{"compound": "CuCd2GaTe4", "space_group": "I-42m", "method": "the study of doping limits (r2SCAN, against HSE06's band edges)", "n-type doping limit below the conduction band minimum [eV]": 0.37, "p-type doping limit above the VBM [eV]": 0.23}
{"compound": "SrO2·8H2O", "space_group": "P2/c", "system": "(101) slab", "method": "r2SCAN", "remark": "may be polar", "surface formation energy [J/m^2]": 0.4}
{"compound": "CsLuAu2Sb2", "space_group": "P63/mmc", "system": "face: (0 0 1), rich: Sb", "method": "r2SCAN", "surface energy γ of the energetically favored (001) termination at the antimony-rich limit [J/m^2]": 0.29}
{"compound": "NaBiO3", "space_group": "R3c", "method": "r2SCAN", "volumetric mass density [g/cm^3]": 7.06, "E_hull (compound itself excluded from the hull) [meV atom⁻¹]": 44, "cohesive energy [eV per atom]": 3.61, "experimental value": "NaBiO3 (R-3): density = 6.5 g/cm³ (given as relative density)"}
{"compound": "PbBaTe2", "space_group": "Fd-3m", "system": "(100) slab", "method": "r2SCAN", "ionization potential (IP) [eV]": 4.7}
{"compound": "Hg7Pd3", "space_group": "Im-3m", "method": "r2SCAN", "net magnetic moment μ [μB per atom]": 0.0}
{"compound": "YLiH4", "space_group": "P-42c", "method": "HSE06", "calculated band gap [eV]": 3.3}
{"compound": "Ge2TeSe", "space_group": "Pmc21", "method": "optB86b-vdW", "volumetric mass density [g/cm^3]": 5.69}
{"compound": "Mg6SbAsN2", "space_group": "Pmma", "method": "r2SCAN+rVV10", "atomic volume [Å^3/atom]": 16}
{"compound": "GaAlB2O6", "space_group": "R-3", "method": "r2SCAN", "atomic volume [Å^3/atom]": 8}
{"compound": "SnAlCsO4", "space_group": "P21", "method": "HSE06", "calculated band gap [eV]": 4.2}
{"compound": "La6Zn2O6Te2Se3", "space_group": "I-4m2", "system": "As on Se's site", "method": "the study of a defect (r2SCAN, against HSE06's band edges)", "defect formation energy at mid-gap under the most favorable growth conditions [eV]": -0.24}
{"compound": "CoZn3Se4", "space_group": "P-4m2", "method": "r2SCAN", "compression modulus [GPa]": 65}
{"compound": "La2Ca3Te2O12", "space_group": "P21/c", "system": "(010) slab", "method": "r2SCAN", "surface formation energy [J/m^2]": 1.1}
{"compound": "GaNi2O4", "space_group": "Fd-3m", "method": "r2SCAN", "volumetric mass density [g/cm^3]": 6.07, "E_hull (compound itself excluded from the hull) [meV atom⁻¹]": 15, "cohesive energy [eV per atom]": 4.84, "DOS at EF [per eV per atom]": 0.45}
{"compound": "VCuNa2O4", "space_group": "Pmn21", "method": "r2SCAN", "volumetric mass density [g/cm^3]": 3.52, "E_hull (compound itself excluded from the hull) [meV atom⁻¹]": 53, "cohesive energy [eV per atom]": 4.76}
{"compound": "Ga4PdRh2", "space_group": "P4/mmm", "system": "(101) slab", "method": "r2SCAN+rVV10", "work function Φ [eV]": 4.6}
{"compound": "Cu4LaBa", "space_group": "P6/mmm", "system": "(10-12) slab", "method": "r2SCAN", "surface formation energy [J/m^2]": 0.8}
{"compound": "Mg2Bi2Ca5TeI6", "space_group": "P3m1", "system": "(10-17) slab", "method": "r2SCAN", "surface formation energy [J/m^2]": 0.2}
{"compound": "WSbAsSe2", "space_group": "P312", "method": "optB88-vdW", "volumetric mass density [g/cm^3]": 6.80, "E_hull (compound itself excluded from the hull) [meV atom⁻¹]": 40}
{"compound": "BeB2O4", "space_group": "R-3", "method": "r2SCAN", "volumetric mass density [g/cm^3]": 3.16, "E_hull (compound itself excluded from the hull) [meV atom⁻¹]": -25, "cohesive energy [eV per atom]": 6.64}
{"compound": "ULu2O6", "space_group": "P42/mnm", "method": "r2SCAN", "compression modulus [GPa]": 163}
{"compound": "B2 CoZr", "method": "r2SCAN", "atomic volume [Å^3/atom]": 17, "experimental value": "volume = 16.29 Å³/atom (diffraction)"}
{"compound": "NaSr6O6F", "space_group": "P1", "method": "PBEsol", "compression modulus [GPa]": 79}
{"compound": "Ac3SbAsN", "space_group": "Pnma", "method": "r2SCAN+rVV10", "shear modulus of elasticity [GPa]": 27, "tensile modulus [GPa]": 67}
{"compound": "Sc2CaTe4", "space_group": "Pnma", "method": "HSE06", "calculated band gap [eV]": 1.1}
{"compound": "NiHoGe3", "space_group": "Cmmm", "system": "(100) slab, no spin", "method": "r2SCAN", "surface formation energy [J/m^2]": 1.2}
{"compound": "Cu2BeHfTe4", "space_group": "P-42m", "method": "HSE06", "calculated band gap [eV]": 2.0}
{"compound": "Zr8In2N9", "space_group": "R-3m", "method": "r2SCAN", "net magnetic moment μ [μB per atom]": 0.0}
{"compound": "In2Ca6NF", "space_group": "Fm-3m", "method": "r2SCAN", "shear modulus of elasticity [GPa]": 16, "tensile modulus [GPa]": 43}
{"compound": "BeTa4Si3As4", "space_group": "Pm", "system": "(20-1) slab", "method": "r2SCAN", "surface formation energy [J/m^2]": 1.7}
{"compound": "Ca8Ga12O27", "space_group": "Amm2", "method": "HSE06", "net magnetic moment μ [μB per atom]": 0.0}